## Pb₂ZnSeS₂ [No. 15]
r²SCAN results
remark: doubtful
electron effective mass: 0.31 m_e

## AuZn₃ [No. 221], on the lattice of AuNi3
r²SCAN results
remark: without LO-TO splitting
highest zone-center phonon: 270 cm-1

## orthorhombic PbO, +1% biaxial strain in the (100) plane, other dimensions held
r²SCAN+rVV10 results
remark: without LO-TO splitting
highest zone-center phonon: 446 cm-1

## Pb2SiGeC2 [P3m1]
PET-MAD-S 1.6 (machine-learned potential) results
formation energy: 0.83 eV/atom

## In₃Ga₃Al₂As₈ [No. 160]
HSE results
theoretical band gap: 0.82 eV

## C₂H₂O₄ [No. 14]
rVV10 results
volume: 9.3 Å³/atom
expt.: volume = 9.65 Å³/atom (192 K, diffraction)

## Cs₂KH₆N₃ [No. 8]
PET-OMat-S (machine-learned potential) results
remark: doubtful: the cell and its end members may not have kept one structure
energy of mixing from CsH2N and KH2N in the Cm structure: 3.921 meV/atom

## Ba₆SrCa₂Zn₃ [No. 35]
PET-MAD-S 1.6 (machine-learned potential) results
volume: 43.1 Å³/atom

## HfNbPd4 [Pmmm]
GGA-PBEsol results
formation energy: -0.60 eV/atom

## ZnRhCuSi [No. 216]
HSE results
remark: without LO-TO splitting
highest zone-center phonon: 257 cm-1

## Ga₃Al₃TeSe₂S₃ [No. 157]
HSE06+D3(BJ) results
electron effective mass: 0.46 m_e

## HfRhAu₂ [No. 123]
GGA-PBEsol results
elastic Debye temperature: 231.9 K

## K₃ScCl₆ [No. 148], +2.4% uniaxial strain along [0001]
r²SCAN results
remark: without LO-TO splitting
highest zone-center phonon: 284 cm-1

## ThOsH₆ [No. 166]
HISS results
theoretical smallest direct gap: 4.269 eV

## MgZnCd₅Te₇ [No. 8]
r²SCAN results
hole mass (harmonic mean over directions): 0.279 m_e
shear modulus (Hill average): 15.10 GPa
Young's modulus (Hill average): 40.32 GPa
highest zone-centre vibration of the computed cell: 253.8 cm⁻¹
energy of mixing from Mg2Cd5Te7 and Zn2Cd5Te7 in the Imm2 structure: 1.065 meV/atom
Poisson's ratio (Hill average): 0.336

## BeMgSi2As4 [I-42m]
PET-OMAD-S (machine-learned potential) results
lowest optical phonon at the zone centre (negative if imaginary): 85.81 cm⁻¹